First-principles data

At the DFT (LDA) level, trigonal Se (P3_121, #152) (+1.5% biaxial strain in the (0001) plane, other dimensions held) shows a calculated VBM–CBM gap of 0.42 eV. In the lab, unstrained Se (P3121) shows a band gap of 1.8 eV (298 K).
According to PBE+U, monoclinic KLiMn3O6 (C2, #5) (at 12 GPa) has a calculated VBM–CBM gap of 1.22 eV.
At the DFT-HSE06 level, tetragonal K2Ag2SeTe (P4mm, #99) (-1% biaxial strain in the (001) plane) shows a calculated VBM–CBM gap of 1.23 eV.
At the DFT-PBEsol level, tetragonal FePt2Ni5 (P4/mmm, #123) shows a calculated VBM–CBM gap of 0.00 eV.
At the DFT-PBEsol level, rock-salt ScN (Fm-3m) (+1.6% biaxial strain in the (001) plane) shows a calculated VBM–CBM gap of 0.00 eV. In the lab, unstrained ScN (rock salt, Fm-3m) shows a band gap of 1.2 eV (ARPES).
At the DFT (LDA) level, InAlN2 (R-3m) shows a calculated VBM–CBM gap of 1.76 eV. In the lab, Al0.5In0.5N (alloy, wurtzite, P63mc) shows an optical gap of 2.56 eV (film, sputtered on sapphire, degenerate n-type 10^20-10^21 cm-3, Burstein-Moss shifted).
According to rev-vdW-DF2, trigonal SnSi7 (P3m1, #156) has a calculated VBM–CBM gap of 0.00 eV.
At the DFT-HSE06 level, trigonal NaLi5Bi2 (P3m1, #156) (on the lattice of NaLi5Sb2) shows a calculated VBM–CBM gap of 0.88 eV.